Computed values

We ran HSE06 on Al2AsP(11-20) (#156) (5.9 Å thin film) and found that its conduction band minimum below the vacuum level is 4.27 eV.
We ran r²SCAN on HfO9PbSi3 (#188) and found that its unit-cell parameter a is 6.632 Å, its unit-cell edge length c is 10.04 Å, its calculated density is 5.335 g/cc, its avg. NN distance rNN is 1.726 Å and its mean nearest-neighbour (NN) distance of lead for a coordination number of 6 is 2.659 Å.
When the (11-20) surface of LiNbO2 (P63/mmc) (5.8 Å film) is calculated with PBEsol (remark: doubtful: it includes the strain energy of another functional's geometry), the surface energy γ is 2.57 J m-2.
When the (100) surface of HfO2 (Pca21) (5.2 Å film) is calculated with MACE-MPA-0+D3(BJ) (machine-learned potential), the surface energy γ is 1.31 J m-2.
We ran PBE on a Sb-on-S substitution in MoS2Se2Ta (#187) (-3% biaxial strain in the (0001) plane (indexed on the ordered cell), 1 in 8) (remark: doubtful: it includes the strain energy of another functional's geometry) and found that its energy of substitution is 2.17 eV.
When Al6IrNi2PtRh2 (#107) is calculated with MACE-MPA-0 (machine-learned potential), the bulk modulus B is 196 GPa.
As measured, TiTe2 (1T-CdI2 type, P-3m1) has a work function of 5.5 eV ((001) face, very-low-energy electron diffraction). When a sheet of 1T-TiTe2 (P-3m1) (1 layer) is calculated with LDA, the E_vac − EF is 4.97 eV.
When AlGaN2 (#156) is calculated with LDA, the calculated band-gap energy is 2.73 eV.
When H5As2PO10 (P-1) is calculated with MACE-MPA-0+D3(BJ) (machine-learned potential), the volume is 10.4 Å³/atom.
We ran r²SCAN on a neutral vacant Zr site in N2NbZr (#187) (36-atom simulation cell) and found that its average DOS within approximately ±0.4 eV of the Fermi level is 0.291 states/eV per atom.
We ran rev-vdW-DF2 on AlGaS3 (#8) and found that its calculated band-gap energy is 1.36 eV.
We ran MACE-MPA-0 (machine-learned potential) on a neutral vacant Li site (site 1 of 4) in Li4O4Si (#2) (54-site supercell, all Δμ = 0 relative to the elemental phases) and found that its formation enthalpy is 3.54 eV.
We ran PBE on a Sn-on-Al substitution (next to 6 Al and 6 Cu) in η2-AlCu (#12) (dopant: Sn, 10%) and found that its average DOS within approximately ±0.4 eV of the Fermi level is 0.234 states/eV per atom.
When CHf2N2Ti (#164) is calculated with PBE, the unit-cell parameter a is 3.185 Å, the unit-cell edge length c is 7.725 Å, the calculated density is 10.88 g/cc, the avg. NN distance rNN is 2.233 Å and the separation of the closest pair of atoms is 2.195 Å.
When a S-on-N substitution (site 2 of 4) in GeN4Si2 (#11) (1 in every 16 substituted) is calculated with PBEsol, the unit-cell parameter a is 7.860 Å, the cell length b is 3.004 Å, the unit-cell edge length c is 8.006 Å, the avg. dopant–NN distance (3 neighbors) is 2.168 Å and the atomic volume change ΔΩ/Ω0 is 4.527 %.
We ran PBE on C2MoSi(11-20) (#156) (7.8 Å thin film) and found that its average DOS within approximately ±0.2 eV of the Fermi level is 0.506 states/eV per atom.
We ran PBE on CoNiW2(110) (#47) (4.3 Å thin film) and found that its avg. NN distance rNN is 2.497 Å, its geometric slab thickness excluding atomic radii is 2.723 Å and its separation of the closest pair of atoms is 2.479 Å.
When Fe substituting for Co in YCo2B2 (I4/mmm) (1 in 10) is calculated with PBEsol, the unit-cell parameter a is 3.524 Å, the unit-cell edge length c is 9.238 Å, the avg. dopant–NN distance (4 neighbors) is 1.967 Å and the atomic volume change ΔΩ/Ω0 is 0.452 %.
When α-CuInSe2(110) (6.2 Å thin film) is calculated with PBE+D3 (remark: doubtful: it includes the strain energy of another functional's geometry), the surface energy γ is 0.55 J m-2.
We ran PBE0+D3(BJ)-ATM on CaCdGeP2(11-20) (#186) (7.9 Å thin film) (remark: doubtful: the step to a band edge, which was taken from another method's bands, may not hold here) and found that its calculated band-gap energy is 0.92 eV.
We ran PBEsol on As2CdHfO8 (#119) and found that its static relative permittivity is 11.7.
When Al3AsSb2(010) (#44) (19.0 Å thin film) is calculated with PET-OMat-S (machine-learned potential), the surface energy γ is 0.54 J m-2.
When Al2PSb (#156) is calculated with PBEsol, the calculated band-gap energy is 0.29 eV.
When In3GaSe2S2 (P3m1) is calculated with PBE+D3(BJ), the unit-cell parameter a is 3.889 Å and the unit-cell edge length c is 16.21 Å.